Q: What does PET-OMAD-S+D3(BJ) (machine-learned potential) give for CdMg4S4Te (No. 160) (+1% isotropic strain within the (0001) plane)?
A: The energy relative to the unstrained cell is 1.243 meV/atom and the mean in-plane stress, positive in tension is 0.826 GPa.

Q: What does SevenNet-0 (machine-learned potential) give for ZnGaAlSe4 (No. 82)?
A: The formation energy is -0.75 eV per atom.

Task: estimate the DFT-PBE result for Pb3S2Se (No. 63) (remark: doubtful: the cells may differ in a second way, such as a distortion that only some of them made, so their differences needn't come from the stated change).
Answer: volume 28.1 Å³ per atom

Q: What does DFT (LDA) give for Li4Fe3CoSe8 (No. 166)?
A: The density of states within about 0.4 eV of the Fermi level is 0.691 states/eV per atom, the spin polarisation near the Fermi level is -56.99 % and the largest spin moment on one atom is 0.951 μB.

Task: estimate the MACE-MPA-0 (machine-learned potential) result for Sr2RuPbO6 (No. 123).
Answer: shear modulus (Hill average) 59.89 GPa, Young's modulus (Hill average) 154.2 GPa, elastic constant C11 227.9 GPa, elastic constant C12 70.38 GPa, elastic constant C13 69.68 GPa and elastic constant C33 210.3 GPa

Task: estimate the WC result for a 2D sheet of ZrSeTe.
Answer: density of states within about 0.2 eV of the Fermi level 0.275 states/eV per atom

Task: estimate the CHGNet 0.3.0 (machine-learned potential) result for Li2FeO2 (No. 164).
Answer: elastic constant C11 105.5 GPa, elastic constant C12 79.91 GPa, elastic constant C13 47.04 GPa, elastic constant C33 112.2 GPa and elastic constant C44 10.21 GPa

Q: What does PBE+D4 give for BaK3 (No. 225)?
A: The volume is 70.6 Å³ per atom.

Q: What does DFT-PBE give for AgCuO2 (No. 12) (-3% biaxial strain in (001), no Poisson relaxation)?
A: The density of states within about 0.2 eV of the Fermi level is 0.297 states/eV per atom and the mean Fermi velocity is 2.013 10⁵ m/s.

Measurements on Se (P3221) find a C33 of 74.1 GPa (hexagonal, single crystal, 300 K), a C44 of 18.3 GPa (single crystal), a Poisson's ratio of 0.27 (trigonal, isotropic value calculated from elastic data), a longitudinal speed of sound of 3350 m/s (293 K) and a Debye temperature of 150 K (hexagonal, low-temperature value). Measurements on Se (amorphous) find a transverse speed of sound of 0.96 km/s (290 K).
Task: estimate the DFT-r2SCAN result for gray elemental selenium.
Answer: elastic constant C33 81.06 GPa, elastic constant C44 14.21 GPa, Poisson's ratio (Hill average) 0.270, longitudinal speed of sound in a polycrystal 2.333 km/s, transverse speed of sound in a polycrystal 1.309 km/s and elastic Debye temperature 141.1 K

Task: estimate the MACE-MPA-0 (machine-learned potential) result for CdMgSe2 (P3m1).
Answer: formation energy -0.95 eV per atom

Experiment gives unstrained BN (hexagonal, P63/mmc) a band gap of 6.4 eV (approximate).
Q: What does WC give for w-boron nitride (+1.5% biaxial strain in (10-10), no Poisson relaxation)?
A: The calculated band gap is 4.99 eV.

Task: estimate the DFT-PBE result for PbSiGe6 (No. 38) (+1.6% [010] uniaxial strain).
Answer: lattice constant a 4.139 Å, lattice constant b 8.465 Å, lattice constant c 11.78 Å, density 5.399 g/cm³, mean distance to the nearest neighbour 2.529 Å and shortest distance from Si to its first shell of neighbours 2.521 Å

Task: estimate the DFT-PBE result for Mg2ZnO3 (P-3m1) (-3.6% uniaxial strain along [0001], other dimensions held).
Answer: energy relative to the unstrained cell 13.24 meV/atom and uniaxial stress, positive in tension -11.85 GPa

Q: What does DFT-PBE give for FeMn2Ni (No. 123) (remark: not the ground state; doubtful)?
A: The formation energy is 0.03 eV per atom.

Experiment gives unstrained B (phase not stated) a band gap of 1.5 eV (0 K).
Q: What does HSE06@PBE give for alpha-elemental boron (No. 166) (+1.5% [1-100] uniaxial strain, lateral dimensions fixed)?
A: The calculated band gap is 2.14 eV.

Task: estimate the PET-OMAD-S (machine-learned potential) result for Ru6Ge2Si (No. 174) (-1% isotropic strain within the (0001) plane).
Answer: energy relative to the unstrained cell 3.571 meV/atom and mean in-plane stress, positive in tension -4.218 GPa

Task: estimate the DFT-PBE result for a 2D sheet of ordered GaTe0.5Se0.5 (remark: without LO-TO splitting).
Answer: highest zone-center phonon 284 cm⁻¹

Q: What does DFT-PBEsol give for Ta3SbO10 (No. 25) (+2.4% [001] uniaxial strain, lateral dimensions fixed)?
A: The electron effective mass is 0.63 electron masses.

Task: estimate the DFT-r2SCAN result for Ti4Co7Ge3Si3 (R3m) (-3% biaxial strain in the (0001) plane, other dimensions held).
Answer: mean distance to the nearest neighbour 2.330 Å, shortest distance from Co to its first shell of neighbours 2.228 Å and longest distance from Co to its first shell of neighbours 2.664 Å

Task: estimate the GLLB-SC result for bismuth tribromide (No. 182) (-1.5% isotropic strain within the (0001) plane).
Answer: calculated smallest direct gap 3.634 eV

Task: estimate the PET-OMat-S (machine-learned potential) result for Au4CoAgSn6 (No. 156).
Answer: lowest optical phonon at the zone centre (negative if imaginary) 28.25 cm⁻¹

Task: estimate the GW (G0W0 from PBE) result for AlNbO4 (Pnc2) (-2.25% biaxial strain in the (100) plane).
Answer: calculated smallest direct gap 5.062 eV

Q: What does PW91 give for SrV2C2 (P4mm) (spins ferromagnetic)?
A: The density of states within about 0.4 eV of the Fermi level is 0.719 states/eV per atom, the spin polarisation near the Fermi level is -1.60 % and the largest spin moment on one atom is 0.126 μB.

Q: What does MACE-MPA-0 (machine-learned potential) give for Co2NiCu2 (Imm2)?
A: The bulk modulus is 174 GPa.

Q: What does DFT-r2SCAN give for In3GaSe4 (Cmmm)?
A: The density of states within about 0.2 eV of the Fermi level is 0.347 states/eV per atom.

Task: estimate the DFT-r2SCAN result for PtAg3 (Cmmm) (on the lattice of CoAg3).
Answer: density of states within about 0.2 eV of the Fermi level 0.298 states/eV per atom and mean Fermi velocity 10.38 10⁵ m/s

Q: What does SevenNet-l3i5+D3(BJ) (machine-learned potential) give for HfZr2Se6 (No. 12) (+0.8% [100] uniaxial strain)?
A: The volume is 24.8 Å³ per atom.

Q: What does PBE+D3(BJ) give for B4NPAs2 (No. 25) (pressurized to 1.5 GPa)?
A: The lattice constant b is 6.608 Å, the density is 3.520 g/cm³, the mean distance to the nearest neighbour is 1.723 Å and the change in volume is -4.799 %.

Q: What does DFT-PBE give for TiIr2NiSi4 (No. 6)?
A: The lattice constant a is 4.834 Å, the lattice constant b is 3.777 Å, the lattice constant c is 6.317 Å, the density is 8.803 g/cm³, the mean distance to the nearest neighbour is 2.354 Å and the β of the conventional cell is 99.31 °.

Q: What does SevenNet-0 (machine-learned potential) give for Sr2ZrSnO6 (No. 12)?
A: The volume is 14.1 Å³ per atom.

Q: What does DFT-PBEsol give for Zn2SSe (Cm) (+5.4% shear strain between [001] and [010])?
A: The calculated band gap is 1.49 eV.